When cubic perovskite TlNiF3 in Pm-3m, No. 221 is calculated with DFT-r2SCAN, the harmonic mean of the directional hole effective masses is 2.047 m₀ and the largest single-site spin moment (m_max) is 1.732 μB.
When Cu2CdTiSe2Te2 in Fmm2, No. 42 is calculated with DFT-PBEsol, the formation energy is -0.38 eV atom⁻¹.
When Sc2TiPd in P4/mmm, No. 123 (at the lattice parameters of Sc2ZrPd) is calculated with DFT-r2SCAN, the elastic constant C44 is 43.22 GPa, the Voigt-Reuss-Hill Poisson ratio ν_VRH is 0.288, the vL (polycrystal) is 4.787 km s⁻¹, the aggregate shear-wave velocity VS is 2.613 km s⁻¹ and the Debye temperature from elastic constants is 315.4 K.
We ran HSE06+D3 on C8H6Te2 in P21/c, No. 14 and found that its mean distance d_avg of the 2 nearest atoms from the Te site is 2.061 Å.
We ran DFT-HSE06 on LaTa2Ge2 in I4/mmm, No. 139 (ε_biax = +1.5% in the (100) plane) and found that its calculated band gap is 0.00 eV.
We ran PET-OMAD-S (machine-learned potential) on Pd2InPb3 in Fmm2, No. 42 and found that its G_VRH is 22.21 GPa, its Hill-averaged Young's modulus is 60.54 GPa, its Voigt-Reuss-Hill Poisson ratio ν_VRH is 0.363, its vL (polycrystal) is 2.953 km s⁻¹, its aggregate shear-wave velocity VS is 1.370 km s⁻¹ and its Debye temperature from elastic constants is 163.4 K.
We ran DFT-PBEsol on Bi2Si3O9 in P63/m (+2.4% uniaxial strain along [1-100]) and found that its calculated band gap is 3.49 eV.
When CGa4Br6O in R3m, No. 160 (at p = 1 GPa) is calculated with vdW-DF3-opt2, the volume is 26.9 Å³/atom.
When MgV5O12 in C2, No. 5 ([100] axis strained uniaxially by -1%) is calculated with MACE-MPA-0 (machine-learned potential), the volume is 14.2 Å³/atom.
When HfZrFe7 in Cm, No. 8 is calculated with DFT-r2SCAN (remark: doubtful: it includes the strain energy of another functional's geometry), the formation energy is -0.11 eV atom⁻¹.
We ran DFT-r2SCAN on Sr2Pt4AgSb3 in P-4m2 and found that its volume is 22.8 Å³/atom.
We ran WC on D019 Fe3Ga (↑↑ spin arrangement) and found that its mean density of states in a window of roughly ±0.2 eV centred on EF is 0.620 states/eV per atom, its spin polarisation near the Fermi level is -11.62 % and its largest single-site spin moment (m_max) is 2.218 μB. Measurements on Fe3Ga (Fm-3m) find an ordered moment of 1.7 μB (for Fe).
We ran MACE-MPA-0+D3(BJ) (machine-learned potential) on vanadium monotelluride (VTe) in Cmcm, No. 63 (ε_biax = +1% in the (001) plane) and found that its volume is 20.5 Å³/atom. Measurements on unstrained VTe (P63/mmc) find a volume of 20.61 Å³/atom (diffraction).
When Rb2InBiCl6 in R3, No. 146 is calculated with DD-r2SCANH, the calculated band gap is 3.95 eV.
We ran DFT-HSE06 on BaCaAl4Se4Te4 in C222, No. 21 ([010] axis strained uniaxially by +0.75%) and found that its calculated band gap is 2.86 eV.
We ran DFT-HSE06 on Ba2PtCuAl4 in Amm2 and found that its volume is 24.2 Å³/atom.